DFT results

Ta3AlC2 in P63/mmc, -2.4% biaxial strain in the (10-10) plane by PBE -> mean atomic volume 13 A^3/atom; vs expt.: unstrained Ta3AlC2 (P63/mmc): volume = 13.18 Å³/atom (293 K, diffraction)